Within r2SCAN+SOC, SrAgIn (space group P-62m) is found to have a V/N of 27 Å^3/atom.
Within DFT-PBEsol, Ni3Co4 (space group I4/mmm) is found to have a V/N of 10 Å^3/atom.
Within PET-MAD-S 1.6 (machine-learned potential), Pd2Ta5 (space group I4/mmm) is found to have a V/N of 17 Å^3/atom.
Sn2NiCu3Au2 (space group Amm2) was studied in hybrid DFT (HSE06), where its V/N equals 16 Å^3/atom.
Within rev-vdW-DF2, Ge2S3H2 (space group R-3) (+0.75% biaxial strain in the (0001) plane) is found to have a V/N of 21 Å^3/atom.
Within rVV10, TaMoS4 (space group Pmmn) is found to have a V/N of 19 Å^3/atom.
SnScCuSe4 (space group Imma) was studied in DFT-PBEsol, where its V/N equals 23 Å^3/atom.
Within DFT (r2SCAN), Pd2Se (space group P6_3/mmc) is found to have a V/N of 17 Å^3/atom.
Zr4MgN5 (space group Immm) was studied in hybrid DFT (HSE06), where its V/N equals 12 Å^3/atom.
CdSr2Sb2 (space group Cmc2_1) was studied in SevenNet-l3i5 (machine-learned potential), where its V/N equals 34 Å^3/atom.
Within DFT (r2SCAN), Co2AuSn4 (space group R-3m) (at 5 GPa) is found to have a V/N of 19 Å^3/atom.
As measured, C3S8 (P-1) at ambient pressure has a volume of 20.98 Å³/atom (diffraction). Within r2SCAN+D3(BJ), C3S8 (space group P-1) (at 1.5 GPa) is found to have a V/N of 19 Å^3/atom.